Simulation summary

cubic Tl3TaS4 (space group I-43m, cubic) by AM05 => lattice constant a 7.695 Å; vs experiment: a = 7.67 Å (diffraction)
B2 ScRu (space group Pm-3m) by revPBE => lattice constant a 3.230 Å; vs experiment: a = 3.203 Å (experimental lattice constant quoted from earlier work)
magnesite (magnesium carbonate) (space group R-3c, rhombohedral) by BEEF-vdW => lattice constant a 4.700 Å, lattice constant c 15.315 Å; vs experiment: a = 4.633, c = 15.016 Å (magnesite)
delafossite LaCuO2 (space group R-3m, rhombohedral) by optB86b-vdW => lattice constant a 3.837 Å, lattice constant c 16.966 Å; vs experiment: a = 3.833, c = 17.092 Å (delafossite)
FeTe2O5Br (space group P21/c) by r²SCAN0 => lattice constant a 13.508 Å, lattice constant b 6.587 Å, lattice constant c 14.357 Å, cell angle β 108.19 degrees
cubic ScRh3 (space group Pm-3m, cubic) by HSEsol => lattice constant a 3.849 Å; vs experiment: a = 3.898 Å (ordered Cu3Au type)
Hg3AsS4Br (space group P63mc) by r²SCAN+D3 => lattice constant a 7.480 Å, lattice constant c 9.315 Å; vs experiment: a = 7.43, c = 9.364 Å (hexagonal)
orthorhombic SrSn2Se4 (space group Fdd2, orthorhombic) by DFT (PBE) => lattice constant a 21.729 Å, lattice constant b 21.812 Å, lattice constant c 14.777 Å; vs experiment: a = 21.892, b = 21.893, c = 13.547 Å (293 K, diffraction, on the paper's own axes)
half-Heusler GdPdBi by rev-vdW-DF2 => lattice constant a 6.726 Å; vs experiment: a = 6.691 Å (300 K, powder X-ray diffraction)
Ba4Ag3Ge20 (space group Pm-3n) by hybrid DFT (HSE06) => lattice constant a 10.898 Å; vs experiment: a = 10.847 Å (clathrate type I, 298 K)
monoclinic Nb3Se5Cl7 (space group P21/m, monoclinic) by RPBE (remark: it relaxed far from the starting structure) => lattice constant a 10.328 Å, lattice constant b 12.781 Å, lattice constant c 9.059 Å, cell angle β 103.48 degrees
tetragonal RbPb2Br5 (space group I4/mcm, tetragonal) by revTPSS => lattice constant a 8.430 Å, lattice constant c 15.129 Å; vs experiment: a = 8.43, c = 14.5 Å (K3_4)
kagome Fe3Sn2 by BLYP => lattice constant a 5.444 Å, lattice constant c 20.309 Å; vs experiment: a = 5.34, c = 19.8 Å
full-Heusler Fe2MnSi by AM05 => lattice constant a 5.515 Å; vs experiment: a = 5.663 Å (L2_1 full Heusler, 300 K, powder XRD)
tetragonal BaLa2ZnO5 (space group I4/mcm, tetragonal) by revPBE => lattice constant a 6.992 Å, lattice constant c 11.794 Å; vs experiment: a = 6.909, c = 11.591 Å (diffraction)
δ-erbium(III) sulfide (space group P21/m, monoclinic) by PBE+D3 => lattice constant a 10.023 Å, lattice constant b 3.939 Å, lattice constant c 17.337 Å, cell angle β 98.67 degrees
orthorhombic BaLa2In2Se7 (space group Pbam, orthorhombic) by DFT (PBE) => lattice constant a 12.274 Å, lattice constant b 13.087 Å, lattice constant c 4.238 Å
monoclinic Cs3Nb2AsSe11 (space group Cc, monoclinic) by r²SCAN-L => lattice constant a 15.444 Å, lattice constant b 14.052 Å, lattice constant c 10.346 Å, cell angle β 97.90 degrees
ferroelectric lithium tantalate by HSE06+D3 => lattice constant a 5.077 Å, lattice constant c 13.685 Å; vs experiment: a = 5.153, c = 13.767 Å (powder XRD)
tetragonal zinc tin antimonide (space group I-42d, tetragonal) by revPBE => lattice constant a 6.442 Å, lattice constant c 12.941 Å; vs experiment: a = 6.273, c = 12.546 Å (chalcopyrite, 298 K)
LaVI5O16 (space group P21/c) by BLYP => lattice constant a 7.856 Å, lattice constant b 18.687 Å, lattice constant c 13.050 Å, cell angle β 124.24 degrees
full-Heusler Ru2TiGe by OFR2 => lattice constant a 6.020 Å; vs experiment: a = 6.034 Å (polycrystal, 300 K, powder X-ray diffraction)
tetragonal potassium borohydride (space group P42/nmc, tetragonal) by MS2 => lattice constant a 4.679 Å, lattice constant c 6.557 Å; vs experiment: a = 4.7, c = 6.598 Å (10 K, X-ray powder diffraction)
SbAs (space group R3m) by DFT (r2SCAN) => lattice constant a 4.064 Å, lattice constant c 11.187 Å; vs experiment: a = 4.066, c = 10.889 Å (single crystal, 295 K, single-crystal X-ray diffraction)
monoclinic Mn2Al3Si3O11(OH)3 (space group P21/m, monoclinic) by r²SCAN+U => lattice constant a 8.650 Å, lattice constant b 5.753 Å, lattice constant c 9.694 Å, cell angle β 109.17 degrees
V5Si3 (space group I4/mcm) by DFT (r2SCAN) => lattice constant a 9.350 Å, lattice constant c 4.698 Å; vs experiment: a = 9.428, c = 4.756 Å (tetragonal, W5Si3 type, high-temperature phase)
rhombohedral LuFe2O4 (space group R-3m, rhombohedral) by optB86b-vdW => lattice constant a 3.408 Å, lattice constant c 25.102 Å; vs experiment: a = 3.44, c = 25.3 Å (rhombohedral layered, 300 K, hexagonal setting, diffraction)
tetragonal CeCoIn5 (space group P4/mmm, tetragonal) by DFT (PBEsol) => lattice constant a 4.557 Å, lattice constant c 7.422 Å; vs experiment: a = 4.613, c = 7.551 Å (time-of-flight neutron powder diffraction)
hexagonal hafnium diboride by r²SCAN0 => lattice constant a 3.131 Å, lattice constant c 3.474 Å; vs experiment: a = 3.141, c = 3.47 Å (ZrB2 type, hexagonal, X-ray diffraction)
CsYTe3O8 (space group R-3) by r²SCAN+rVV10 => lattice constant a 7.284 Å, lattice constant c 28.860 Å; vs experiment: a = 7.377, c = 28.933 Å (298 K, diffraction)
B1 strontium oxide by DFT (PBEsol) => lattice constant a 5.129 Å; vs experiment: a = 5.16 Å (powder, X-ray diffraction)
demicheleite-(Br) (bismuth sulfobromide) (space group Pnma, orthorhombic) by revPBE (remark: it relaxed far from the starting structure) => lattice constant a 9.126 Å, lattice constant b 4.170 Å, lattice constant c 12.954 Å; vs experiment: a = 8.155, b = 4.064, c = 9.86 Å (powder X-ray diffraction, on the paper's own axes)